DFT results

formula & space group & method & remark & result & experimental value \\
\hline
TeY$_{2}$Zn$_{2}$ & P-6m2 & DFT-r2SCAN & - & density 5.939 g/cm3; average nearest-neighbor distance 2.855 Å; a-axis length 4.262 Å; lattice parameter c 7.750 Å; mean distance d$_{avg}$ of the 3 nearest atoms from the Zn site 2.461 Å & - \\
RhSiY$_{2}$ & Amm2 & DFT-r2SCAN & - & density 5.847 g/cm3; average nearest-neighbor distance 2.735 Å; a-axis length 4.002 Å; unit-cell edge length b 4.131 Å; lattice parameter c 10.61 Å; mean distance d$_{avg}$ of the 2 nearest atoms from the Rh site 2.501 Å & - \\
ordered Al$_{0.5}$In$_{0.5}$Te & Cm & DFT-PBEsol & - & density 6.042 g/cm3; average nearest-neighbor distance 2.920 Å; average nearest-neighbor distance around Al (CN = 6) 2.819 Å & - \\
HfSi$_{6}$W$_{2}$ & C222 & DFT-r2SCAN & - & density 9.330 g/cm3; average nearest-neighbor distance 2.549 Å; a-axis length 4.797 Å; unit-cell edge length b 8.141 Å; lattice parameter c 6.514 Å; mean distance d$_{avg}$ of the 10 nearest atoms from the W site 2.673 Å & - \\
monoclinic Zn3AsBr3 & Pm & DFT-r2SCAN & - & density 4.409 g/cm3; average nearest-neighbor distance 2.434 Å; a-axis length 6.700 Å; unit-cell edge length b 4.102 Å; lattice parameter c 7.001 Å; interaxial angle β in the conventional cell 90.64 degrees & - \\
Ga$_{2}$Po$_{4}$Sr & I422 & DFT-r2SCAN & - & density 6.997 g/cm3; average nearest-neighbor distance 2.868 Å; a-axis length 8.550 Å; lattice parameter c 6.902 Å; average nearest-neighbor distance around Ga (CN = 4) 2.747 Å & - \\
titanium monoaluminide & Fd-3m & DFT-r2SCAN & - & density 3.799 g/cm3; average nearest-neighbor distance 2.770 Å; a-axis length 6.397 Å; mean distance d$_{avg}$ of the 8 nearest atoms from the Ti site 2.770 Å & TiAl (γ, P4/mmm): density 3.83 g/cm³ \\
As$_{4}$CdIn$_{2}$Pb & I-42m & DFT-r2SCAN & - & density 6.025 g/cm3; average nearest-neighbor distance 2.660 Å; a-axis length 6.162 Å; lattice parameter c 12.32 Å; mean distance d$_{avg}$ of the 4 nearest atoms from the Pb site 2.718 Å & - \\
PrMn2GeSi & I4mm & DFT-PBEsol & - & density 7.313 g/cm3; average nearest-neighbor distance 2.488 Å; a-axis length 3.918 Å; lattice parameter c 10.40 Å; mean distance d$_{avg}$ of the 16 nearest atoms from the Pr site 3.152 Å & - \\
AlAu$_{6}$Mo & P4/mmm & DFT-r2SCAN & not the ground state & density 15.69 g/cm3; average nearest-neighbor distance 2.851 Å; a-axis length 4.212 Å; lattice parameter c 7.782 Å; mean distance d$_{avg}$ of the 12 nearest atoms from the Au site 2.904 Å & - \\
CuSe$_{2}$Y & P3m1 & DFT-r2SCAN & - & density 4.741 g/cm3; average nearest-neighbor distance 2.575 Å; a-axis length 4.234 Å; mean distance d$_{avg}$ of the 4 nearest atoms from the Y site 2.708 Å & CuSe2Y (trigonal, P-3): density 5.57 g/cm³ (X-ray) \\
Cs2PbClI5 & I4mm & DFT-r2SCAN & - & density 4.669 g/cm3; average nearest-neighbor distance 3.153 Å; a-axis length 8.315 Å; lattice parameter c 11.76 Å; mean shortest distance from I to any other atom 2.979 Å & - \\
ScHAt2 & P63/mmc & HSE06+D3 & - & density 7.495 g/cm3; average nearest-neighbor distance 2.647 Å; a-axis length 3.875 Å; lattice parameter c 15.88 Å; mean distance d$_{avg}$ of the 3 nearest atoms from the Sc site 2.237 Å & - \\
Be$_{2}$CdMg$_{3}$Te$_{6}$ & Cm & DFT-r2SCAN & - & density 4.475 g/cm3; average nearest-neighbor distance 2.601 Å; a-axis length 7.569 Å; unit-cell edge length b 13.10 Å; lattice parameter c 7.253 Å; interaxial angle β in the conventional cell 90.05 degrees & - \\
ordered TaSi$_{0.5}$Ge$_{0.5}$ & Cmmm & DFT-r2SCAN & - & density 11.88 g/cm3; average nearest-neighbor distance 2.583 Å; a-axis length 3.577 Å; unit-cell edge length b 4.763 Å; lattice parameter c 7.592 Å; mean distance d$_{avg}$ of the 12 nearest atoms from the Ta site 2.877 Å & - \\
HfN$_{2}$Sc$_{2}$ & R-3m & DFT-PBEsol & - & density 7.095 g/cm3; average nearest-neighbor distance 2.205 Å; a-axis length 3.193 Å; lattice parameter c 23.57 Å; mean distance d$_{avg}$ of the 6 nearest atoms from the Hf site 2.256 Å & - \\
HgMg$_{2}$S$_{6}$Zn$_{3}$ & P3m1 & DFT-r2SCAN & - & density 4.087 g/cm3; average nearest-neighbor distance 2.376 Å; a-axis length 3.929 Å; lattice parameter c 19.38 Å; mean distance d$_{avg}$ of the 4 nearest atoms from the S site 2.414 Å & - \\
As$_{5}$BGa$_{3}$In & Cm & DFT-r2SCAN & - & density 5.419 g/cm3; average nearest-neighbor distance 2.329 Å; a-axis length 20.46 Å; unit-cell edge length b 3.922 Å; lattice parameter c 5.634 Å; interaxial angle β in the conventional cell 105.9 degrees & - \\
Ni3SbSn2 & P6/mmm & DFT-r2SCAN & - & density 8.648 g/cm3; average nearest-neighbor distance 2.620 Å; a-axis length 5.286 Å; lattice parameter c 4.247 Å; mean distance d$_{avg}$ of the 6 nearest atoms from the Sb site 2.643 Å & - \\
Cs3Rb3Zn2HgTe3 & Imm2 & DFT-r2SCAN & - & density 4.426 g/cm3; average nearest-neighbor distance 3.813 Å; a-axis length 6.233 Å; unit-cell edge length b 18.70 Å; lattice parameter c 8.817 Å; average nearest-neighbor distance around Hg (CN = 8) 3.819 Å & - \\
zinc-blende cobalt mononitride & - & DFT-r2SCAN & - & density 6.447 g/cm3; average nearest-neighbor distance 1.827 Å; a-axis length 4.220 Å; mean distance d$_{avg}$ of the 4 nearest atoms from the Co site 1.827 Å & a = 4.28 Å (powder, X-ray diffraction) \\
Cd2ZnSeTe2 & I-4m2 & DFT-r2SCAN & - & density 5.608 g/cm3; average nearest-neighbor distance 2.668 Å; a-axis length 4.429 Å; lattice parameter c 18.84 Å; mean distance d$_{avg}$ of the 4 nearest atoms from the Cd site 2.744 Å & - \\
GeHfNZr & P-6m2 & DFT-r2SCAN & - & density 9.527 g/cm3; average nearest-neighbor distance 2.397 Å; a-axis length 3.274 Å; lattice parameter c 13.38 Å; mean distance d$_{avg}$ of the 12 nearest atoms from the Ge site 3.048 Å & - \\
BeZn2Te3 & P3m1 & DFT-r2SCAN & - & density 5.436 g/cm3; average nearest-neighbor distance 2.547 Å; a-axis length 4.219 Å; lattice parameter c 10.35 Å; mean distance d$_{avg}$ of the 4 nearest atoms from the Te site 2.587 Å & - \\